{"compound": "GeSi3", "space_group": "P3m1", "method": "r2SCAN meta-GGA", "remark": "without LO-TO splitting", "highest-frequency Γ mode without LO–TO splitting [cm⁻¹]": 499, "experimental value": "Si0.75Ge0.25 (diamond-type random alloy, Fd-3m): highest zone-centre phonon = 502 cm⁻¹ (film, 300 K, Raman scattering)"}
{"compound": "SrClI", "space_group": "Pnma, No. 62", "method": "GW (G0W0 from r²SCAN)", "calculated direct band gap [eV]": 5.818}
{"compound": "Li2SiO3", "space_group": "Cc, No. 9", "method": "r2SCAN meta-GGA", "V/N [A^3/atom]": 9.8, "experimental value": "Li2SiO3 (Cmc21): volume = 9.83 Å³/atom (298 K, diffraction)"}
{"compound": "ZnTeO4", "space_group": "P2/c, No. 13", "system": "biaxially strained by +3.6% in the (010) plane", "method": "r²SCAN+D3(BJ)-ATM+SOC", "calculated energy gap [eV]": 1.30}
{"compound": "AlAuZr", "space_group": "F-43m, No. 216", "method": "LAK", "electron band mass [m0]": 0.48}
{"compound": "CdZnBe2Se4", "space_group": "Pm, No. 6", "method": "optPBE-vdW", "calculated direct band gap [eV]": 1.659}
{"compound": "PdV", "space_group": "Pmma, No. 51", "system": "uniaxially strained by -0.75% along [100]", "method": "optPBE-vdW", "V/N [A^3/atom]": 14.3}
{"compound": "In2WO6", "space_group": "P-31m", "method": "SevenNet-0+D3(BJ) (machine-learned potential)", "V/N [A^3/atom]": 12.1}
{"compound": "Rb2NaRhI6", "space_group": "P-3m1", "method": "r2SCAN meta-GGA", "ε∞ (isotropic average)": 3.681, "directionally averaged long-wavelength refractive index": 1.919}
{"compound": "ZnAu2Ni", "space_group": "P4/mmm, No. 123", "method": "WC", "V/N [A^3/atom]": 14.6}
{"compound": "Ni2MoZrGe4", "space_group": "P4mm, No. 99", "method": "HSE06 hybrid DFT", "V/N [A^3/atom]": 15.0}
{"compound": "Ge2As2Te5", "space_group": "P-3m1, No. 164", "system": "ε = -2.25% along [11-20], all other strain components zero", "method": "rVV10", "calculated direct band gap [eV]": 0.337}
{"compound": "InMnSi", "space_group": "Pmmm, No. 47", "method": "HSE06 hybrid DFT", "N(E) within ~0.4 eV of EF [states/eV per atom]": 0.369, "maximum local spin moment [μB]": 3.980}
{"compound": "SnY", "space_group": "P21/m, No. 11", "method": "r2SCAN meta-GGA", "N(E) within ~0.4 eV of EF [states/eV per atom]": 0.515}
{"compound": "B7NP6", "space_group": "I-4m2, No. 119", "system": "uniaxially strained by -3.6% along [001]", "method": "HSE06 hybrid DFT", "calculated energy gap [eV]": 1.10}
{"compound": "Co4Ca2B4ON", "space_group": "Cmmm, No. 65", "method": "BEEF-vdW", "N(E) within ~0.4 eV of EF [states/eV per atom]": 0.572}